Simulation summary

AgCsTe in Pmma (treated as non-magnetic) was studied in r2SCAN+rVV10, where its volume equals 39.7 Å³ per atom.
A (2-1-16) slab of SnHgF6 in R-3 was studied in r2SCAN+rVV10, where its surface energy equals 0.57 J/m².
LuNaO2 in R-3m was studied in DD-r2SCANH with spin-orbit coupling, where its theoretical band gap equals 7.10 eV.
FeBiCl4 in C2/m was studied in DFT-r2SCAN, where its shear modulus equals 6 GPa and its Young's modulus equals 15 GPa.
Within DFT-HSE06, Pb5O6 in R3c is found to have a theoretical band gap of 2.68 eV.
ZrCu2O4 in I41/a was studied in r2SCAN+U, where its formation energy equals -2.08 eV per atom.
Ir2CaSi2 in I4/mmm was studied in DFT-r2SCAN, where its shear modulus equals 101 GPa and its Young's modulus equals 247 GPa.
Within DFT-r2SCAN, the (0001) surface of CaCoZr2O6 in R-3 (on: cation) is found to have an adsorption energy of H2O on a metal or metalloid ion of -0.86 eV, an adsorption energy of NH3 on a metal or metalloid ion of -1.18 eV and an adsorption energy of H2O on a metal or metalloid ion less that of NH3 of 0.32 eV.
Mg7Br12 in R-3 was studied in r2SCAN+rVV10, where its electrons' distance to the next band at their edge equals 0.37 eV, its holes' least distance to the next band, among the states near their edge equals 2.14 eV, its hole mass in the lightest direction equals 2.55 mₑ, its hole mass in the heaviest direction equals 8.90 mₑ, its distance from the holes' edge to the other spin's equals 0.00 eV and its holes' distance to the next band at their edge equals 2.40 eV.
TcSn4Ti14CeO40 in P-1 was studied in DFT-r2SCAN, where its energy above competing phases equals 49 meV/atom.
ScMn6Ge6 in P6/mmm was studied in DFT-r2SCAN, where its volume equals 14.2 Å³ per atom. Experimentally, it has a volume of 14.33 Å³/atom (diffraction).
Co6AlSi in P4/mmm was studied in DFT-r2SCAN, where its volume equals 11.0 Å³ per atom.
SrIn2As2 in P63/mmc was studied in DFT-HSE06, where its theoretical least direct gap equals 0.19 eV and its theoretical band gap with spin-orbit coupling equals 0.16 eV.
tetragonal barium dioxide in I4/mmm was studied in DFT-HSE06, where its theoretical band gap equals 3.84 eV.
Within G0W0@r2SCAN (with r2SCAN's spin-orbit coupling added), SrTeSe2 in P-421m is found to have a theoretical least direct gap by G0W0 with spin-orbit coupling of 1.97 eV and a theoretical excess of the least direct gap over the band gap by G0W0 with spin-orbit coupling of 0.10 eV.
BTe in P63/mmc was studied in DD-RSH-CAM with spin-orbit coupling, where its theoretical excess of the least direct gap over the band gap by DD-RSH-CAM equals 1.51 eV.
Within DFT-r2SCAN, CaSn2Sb2 in R-3m is found to have a magnetic moment of 0.00 μB per atom.
EuMg8Hg23Te32 in P-42m was studied in r2SCAN+rVV10, where its density equals 6.75 g/cm³, its energy above competing phases equals 31 meV/atom and its cohesive energy equals 2.19 eV/atom.
Bi9Lu6PbTe24 in Cm was studied in r2SCAN+rVV10, where its density equals 7.57 g/cm³, its energy above competing phases equals 29 meV/atom, its cohesive energy equals 3.57 eV/atom and its states at Fermi level equals 0.17 per eV per atom.
Within r2SCAN+rVV10, lanthanum monoxide in Cm (remark: the magnetic order is undecided) is found to have a magnetic moment of 0.02 μB per atom.
Ag2RbTe2 in I4/mmm was studied in DFT-r2SCAN, where its density equals 5.93 g/cm³, its energy above competing phases equals 30 meV/atom and its states at Fermi level equals 0.43 per eV per atom.
ordered In0.5Al0.5O in R-3m was studied in r2SCANh, where its formation energy equals -2.41 eV per atom.
Within r2SCAN+U+rVV10, the (101) surface of Ni(BF4)F in Pnma is found to have a surface energy of 0.48 J/m².
Within DFT-r2SCAN, a (105) slab of ThGeO in I41/amd (remark: on (105), with the saddle 0.28 eV below the gas) is found to have a barrier to splitting gaseous NH3 in r2SCAN of 0.00 eV.